crystal & space group & measured & method & average volume per atom [A^3/atom] \\
\hline
KMnNpCl$_6$ (potassium manganese neptunium chloride) & P-31c, trigonal & - & r²SCAN+U & 31 \\
orthorhombic nickel zinc boride (Ni6ZnB3) & No. 36 & - & DFT-r2SCAN & 10 \\
NaTl$_4$Np$_3$S$_8$ (sodium thallium neptunium sulfide) & R-3m, rhombohedral & - & r²SCAN+rVV10 & 26 \\
Ca3LaPd2 & Pmc21 & - & DFT-r2SCAN & 28 \\
Ru$_2$Ca$_2$Si$_2$C & C2/m, monoclinic & - & DFT-r2SCAN & 17 \\
Na$_2$SnB$_2$O$_6$ & R-3, rhombohedral & - & DFT-r2SCAN & 11 \\
Ca$_2$Cu$_4$AuAs$_3$ (calcium copper gold arsenide) & P-4m2, tetragonal & - & DFT-r2SCAN & 18 \\
Tl$_2$SeS$_2$ & Cmc2$_1$, orthorhombic & - & r²SCAN+rVV10 & 27 \\
C$_{14}$H$_{16}$B$_2$FeO$_4$ & C2/m, monoclinic & volume 9.13 Å³/atom (150 K, diffraction) & r²SCAN+rVV10 & 9 \\
intermetallic Ba$_2$Mg$_3$In$_4$Al & P-4m2, tetragonal & - & DFT-r2SCAN & 29 \\
intermetallic La$_6$AlSn & P4/mmm, tetragonal & - & DFT-r2SCAN & 32 \\
HfPd9Bi2 & P4/mmm & - & DFT-r2SCAN & 17 \\
C23H45N3O3 & P1 & - & r²SCAN+rVV10 & 8 \\
Sc8Zn2In & C2/m & - & DFT-r2SCAN & 22 \\
intermetallic Y$_2$Co$_2$Cu & Immm, orthorhombic & - & DFT-r2SCAN & 18 \\
PrNiGe3 & Cmmm & - & DFT-r2SCAN & 19 \\
RbB$_3$H$_8$ & Cmcm, orthorhombic & - & DFT-r2SCAN & 10 \\
intermetallic Ta$_2$WFe & P4/mmm, tetragonal & - & DFT-r2SCAN & 16 \\
Ac$_2$Pu$_2$O$_7$ (actinium plutonium oxide) & Fd-3m, cubic & - & r²SCAN+U & 17 \\
C$_{15}$H$_{15}$ClO$_6$ & P2$_1$, monoclinic & - & r²SCAN+rVV10 & 10 \\
Sc5PtAu2 & Pbam & - & DFT-r2SCAN & 20 \\
Ca$_5$Sb$_4$ (calcium antimonide) & Cmce, orthorhombic & - & r²SCAN+rVV10 & 30 \\
Mg$_6$FeO$_8$ (magnesium iron oxide) & Fm-3m, cubic & - & r²SCAN+U & 10 \\
Sc$_3$PdGe$_3$ (scandium palladium germanide) & C2/m, monoclinic & - & DFT-r2SCAN & 18 \\